Benchmark for CH2ClF (P21)

Volume: calculated: PBEsol+D3 12.12 Å³/atom; r2SCAN+rVV10 12.54 Å³/atom; rev-vdW-DF2 13.36 Å³/atom | measured: 13.39 Å³/atom (30 K, diffraction)